First-principles data

We ran HSE06 on trigonal Mn2Al2Si (space group P-3m1) and found that its net magnetization is 1.32 μB per atom.
We ran MACE-MPA-0 (machine-learned potential) on trigonal InAl3P3As (space group P3m1) (using the GaAl3P3As cell parameters) and found that its GH is 35.88 GPa, its Young's modulus (Voigt–Reuss–Hill average) is 96.46 GPa, its elastic stiffness constant C11 is 155.2 GPa, its elastic stiffness constant C12 is 87.79 GPa, its elastic stiffness constant C13 is 65.09 GPa and its elastic stiffness constant C33 is 182.7 GPa.
When tetragonal Hg2Cd3S4Se (space group I-4m2) is calculated with LDA (remark: doubtful: the gap is so narrow that the bands may be inverted), the electron effective mass m* is 0.03 m₀.
When tetragonal MnPt6Ni (space group P4/mmm) is calculated with PET-OMat-S (machine-learned potential) (remark: without LO-TO splitting), the highest optical phonon frequency at Γ is 200 cm^-1.
When monoclinic POF (space group P21) (uniaxial ε_[001] = +3.6%, ε⊥ = 0) is calculated with GLLB-SC, the computed electronic band gap is 6.70 eV.
We ran SCAN on trigonal NiAg2Al3 (space group P3m1) and found that its N(E) within ~0.2 eV of EF is 0.375 states/eV per atom.
We ran N12 on monoclinic Cs4TiVF10 (space group C2/m) (using the Rb4TiVF10 cell parameters) and found that its maximum spin magnetic moment on a single atom is 2.060 μB.
We ran HSE06 on tetragonal FeIn3 (space group P42/mnm) (using the RuIn3 cell parameters) and found that its net magnetization is 0.69 μB per atom.
We ran r²SCAN on trigonal RhSn4 (space group P3121) (+2% (11-20) biaxial strain) and found that its V/N is 23.9 Å³/atom.
We ran HSE06 on orthorhombic Rb3AgNa2Li2Te4 (space group Fmm2) and found that its enthalpy of formation is -0.94 eV per atom.
When orthorhombic Ca3SiO (space group Imma) is calculated with r²SCAN, the V/N is 20.9 Å³/atom. Measurements on Ca3SiO (Pnma) find a volume of 20.98 Å³/atom (diffraction).
We ran PET-MAD-S 1.6 (machine-learned potential) on monoclinic HfPt2Se5Te (space group Cm) (remark: doubtful: it includes the strain energy of another functional's geometry) and found that its enthalpy of formation is -0.71 eV per atom.
We ran r2SCAN50 on trigonal Sc6O6SeS2 (space group P-31m) and found that its computed smallest direct gap is 5.662 eV.
We ran r2SCAN+D3(BJ) on monoclinic C4Br6 (space group C2/m) and found that its density ρ is 2.801 g/cm³, its mean NN distance is 1.702 angstrom, its lattice parameter along the a axis is 9.210 angstrom, its cell length b is 12.12 angstrom, its c is 5.997 angstrom and its conventional unit cell angle β is 111.0 °.
We ran WC on tetragonal MnFe5Al4 (space group P4/mmm) and found that its net magnetization is 0.38 μB per atom.
We ran DD-RSH-CAM on monoclinic Au2Ga2S3Te (space group C2) and found that its computed smallest direct gap is 1.847 eV.